Computed values

Formula  Space group  System  measured  Theory  Remark  Average volume per atom [Å³ per atom]
Mn₃Ge  #221  -  -  r2SCAN  doubtful  13.6
ScSb₃Se₄TeS  #6  at 3 GPa  -  r2SCAN+D3(BJ)  -  25.3
Au2CuAlTe4  Aem2  at 0.5 GPa  -  r2SCAN  -  28.4
Ti₂Se₃  #166  -  -  r2SCAN+rVV10  -  20.5
NiS₂F₂  #12  -  -  r2SCAN+rVV10  -  15.2
KRb5Ag2Br4  C2/m  -0.75% uniaxial strain along [100]  -  PBEsol  -  40.8
Nb₂Cr₃Mo₄  #164  -  -  HSE06  -  14.5
AuCu2Al  F-43m  -  -  EAM (force field)  -  14.4
Cu₆Hf₂TaAs₆  #162  +3% biaxial strain in the (11-20) plane  -  PET-OMAD-S (machine-learned potential)  -  16.7
ZrPd6Bi  P4/mmm  -  -  PBEsol  -  16.2
hexagonal Pd₂Si  -  +1% biaxial strain in the (10-10) plane  unstrained Pd2Si (P-62m): volume = 13.94 Å³/atom (diffraction)  r2SCAN  -  14.2
Ta₂TiSi₃C₆  #156  +3% biaxial strain in the (11-20) plane  -  PET-OMat-S (machine-learned potential)  -  12.7
InNi₄  #71  -  -  r2SCAN  -  12.4
AlPd3  Pm-3m  -  -  EAM (force field)  -  15.2
WMn2Zn  P4/mmm  -  -  r2SCAN-L  doubtful  13.3
Ir₃Si  #140  -2% biaxial strain in the (110) plane  -  r2SCAN  -  13.5
Sn₂Te₃  #166  -  -  LDA  -  30.4
Sc₃IrRhGe  #139  -  -  r2SCAN  -  17.5
LiSr₂AgP₂  #38  -  -  PBEsol  -  22.1
LaFe₂Pb  #194  -  -  MACE-MPA-0 (machine-learned potential)  -  22.7
Rb₄Te₃Se  #6  -  -  HSE06  -  39.7
Nb₄Mo₂Co₇  #160  +1.2% biaxial strain in the (0001) plane  -  PBEsol  -  13.1
FePd₄Mn₄  #12  -  -  PET-OMat-S (machine-learned potential)  not the ground state  14.7
ZnMnPd₆  #123  -  -  optPBE-vdW  -  15.2